formula & symmetry & system & experiment & method & remark & result \\
\hline
BN & P-6m2 & sheet, 3 layers & BN (cubic, F-43m): electron affinity = -0.3 eV & HSE06 & - & electron affinity 0.83 eV \\
rutile zinc fluoride & P4$_{2}$/mnm & neutral $\mathrm{F_{i}}$ defect, 24-atom cell, F-rich & - & PBE & - & ΔE$_{f}$ 1.30 eV \\
trigonal ordered Ga$_{0.5}$Al$_{0.5}$N & P3m1 & $\mathrm{Mn_{Al}}$ defect (site 2 of 2), under +2% of biaxial strain in the (0001) plane, 25% Mn & - & PBE & - & unit-cell parameter a 3.237 Å; unit-cell parameter c 10.26 Å; average distance from the dopant site to its 4 nearest neighbors 1.982 Å; relative change in mean atomic volume 0.865 % \\
trigonal ordered GaTe$_{0.25}$Se$_{0.25}$S$_{0.5}$ & P3m1 & - & - & r2SCAN+D4 & - & conduction-band effective mass 0.20 m₀ \\
monoclinic SnCoNa$_{2}$O$_{4}$ & C2/m & neutral $\mathrm{V_{O}}$ defect (next to 2 Co, 3 Na and 1 Sn), 32-atom cell & - & PBE & - & total spin moment m$_{s}$ of the cell 12 Bohr magnetons; maximum local spin moment 2.492 Bohr magnetons \\
monoclinic ordered Li$_{2}$CdSi$_{0.5}$Ge$_{0.5}$O$_{4}$ & Pm & neutral $\mathrm{V_{Cd}}$ defect (site 1 of 2), 32-atom cell & - & PBEsol & - & average outward relaxation of the first-neighbor shell around the defect 0.193 Å; maximum host-atom displacement Δr$_{max}$ 0.435 Å \\
cubic NiW$_{3}$(111) surface & Pm$\bar{3}$m & 4.5 Å film & - & optB88-vdW & - & work function φ 4.93 eV \\
orthorhombic NiCoGeSi & Pmc2$_{1}$ & - & - & MACE-MPA-0 (machine-learned potential) & - & formation energy from the elements -0.40 eV per atom \\
tetragonal ScNaO$_{2}$ & I4$_{1}$/amd & - & - & PBEsol & - & calculated largest E$_{g}$ near the Fermi energy 3.470 eV; calculated energy of the lowest unoccupied state relative to the highest occupied state 3.470 eV \\
NiCoAl & F-43m & (110) surface, 3.9 Å film & - & PBE & - & work function φ 4.44 eV \\
hexagonal WSSe & P$\bar{6}$m2 & neutral $\mathrm{V_{S}}$ defect (site 2 of 2), 48-atom cell, from the pure elements & - & PBE+D3(BJ) & - & ΔE$_{f}$ 3.75 eV \\
monoclinic SrC$_{2}$N$_{2}$S$_{2}$ & C2/c & - & - & PBEsol & - & average high-frequency dielectric constant 3.580; zero-frequency electronic refractive index (directional average) 1.892 \\
Mg4Ti2SiGeO12 & R3 & - & - & r²SCAN & - & calculated bandgap energy 3.71 eV \\
orthorhombic Ag$_{2}$Na$_{3}$F$_{5}$(010) surface & Immm & 7.3 Å film & - & PBE & - & ionisation energy 5.06 eV \\
tetragonal ordered Hf$_{0.5}$Zr$_{0.5}$Ge$_{0.5}$Si$_{0.5}$O$_{4}$ & I$\bar{4}$ & - & - & PBE & - & calculated density 6.654 g/cc; mean nearest-neighbour (NN) spacing 1.800 Å; unit-cell parameter a 4.837 Å; unit-cell parameter c 10.63 Å; mean separation ⟨d⟩ between hafnium and its 8 closest neighbors 2.221 Å; mean separation ⟨d⟩ between zirconium and its 8 closest neighbors 2.219 Å \\
monoclinic HfO2 & P21/c & - & a = 5.117, b = 5.175, c = 5.291 Å (on the paper's own axes) & PBEsol & - & unit-cell parameter a 5.077 Å; length of lattice vector b 5.160 Å; unit-cell parameter c 5.244 Å \\
cubic Cd$_{8}$Au$_{5}$ & I$\bar{4}$3m & $\mathrm{Ag_{Au}}$ defect (13-fold site), 1 in 10 & - & r²SCAN & - & ΔE$_{sub}$ 0.18 eV \\
cubic aluminum nitride & F$\bar{4}$3m & - & AlN (P63mc): transverse speed of sound = 6.27 km/s (ceramic, hot pressed, 1% porosity), Debye temperature = 1150 K (298 K); AlN (wurtzite, P63mc): longitudinal speed of sound = 10127 m/s & revPBE & - & v$_{L}$ (polycrystal) 10.48 km s⁻¹; transverse sound velocity v$_{t}$ of the polycrystalline aggregate 6.110 km s⁻¹; elastic-constant Debye temperature T$_{D}$ 910.3 K \\
trigonal AlGa$_{2}$P$_{2}$As(11$\bar{2}$0) surface & P3m1 & 5.9 Å film & - & HSE06@PBE & - & calculated bandgap energy 0.95 eV \\
cubic BAs & F-43m & neutral B-on-As antisite, 32-atom cell, As-rich & - & PBE & - & ΔE$_{f}$ 2.50 eV \\
Mg2FeNiF8 & Immm & - & - & mBJ & - & maximum local spin moment 3.789 Bohr magnetons \\
B2 ZnTi(110) surface & Pm$\bar{3}$m & 11.0 Å film & - & SevenNet-l3i5 (machine-learned potential) & - & surface formation energy 1.40 J/m^2 \\
orthorhombic CoFeMn$_{2}$ & Immm & - & - & MEAM (force field) & - & volume 11.8 Å3/atom \\
rhombohedral Ti$_{3}$WC$_{4}$ & R$\bar{3}$m & $\mathrm{Mg_{Ti}}$ defect (site 2 of 2), 1 in 12 & - & r²SCAN & doubtful: it includes the strain energy of another functional's geometry & ΔE$_{sub}$ 3.81 eV \\
rhombohedral NiPt$_{2}$CoSi$_{2}$(11$\bar{2}$0) surface & R3m & 3.8 Å film & - & PBEsol & - & DOS within ~0.2 eV of E$_{F}$ 0.785 states/eV per atom \\
orthorhombic ZnSiN2 & Pna21 & (100) surface, 10.5 Å film & - & PBE+D3(BJ) & - & ionisation energy 5.53 eV \\
hexagonal Nb$_{4}$C$_{2}$PS(11$\bar{2}$0) surface & P$\bar{6}$m2 & 8.3 Å film & - & r²SCAN & doubtful: it includes the strain energy of another functional's geometry & surface formation energy 2.29 J/m^2 \\
rhombohedral NbTa$_{2}$TiC$_{4}$(11$\bar{2}$0) surface & R3m & 7.9 Å film & - & PBE & - & work function φ 3.89 eV \\
hexagonal NbSSe & P6$_{3}$mc & 2D sheet, 1 layer & - & PBE+D3(BJ) & - & mean nearest-neighbour (NN) spacing 2.510 Å; thickness t measured between outermost atomic centres 3.243 Å; unit-cell parameter a 3.371 Å \\
tungsten ditelluride & - & $\mathrm{Sb_{W}}$ defect in a sheet, 1 in 12 & - & r2SCAN+rVV10 & doubtful & total spin moment m$_{s}$ of the cell 1 Bohr magnetons \\
L12 MnNi3 & Pm-3m & - & ordered moment = 3.18 μB (for Mn, ordered alloy, average Mn moment) & PBEsol & - & DOS within ~0.2 eV of E$_{F}$ 1.086 states/eV per atom; spin polarization ratio near the Fermi energy 4.91 %; maximum local spin moment 3.084 Bohr magnetons \\
orthorhombic HgCd$_{2}$SSe$_{2}$(100) surface & Imm2 & 6.4 Å film & - & r²SCAN & - & electron affinity 4.26 eV \\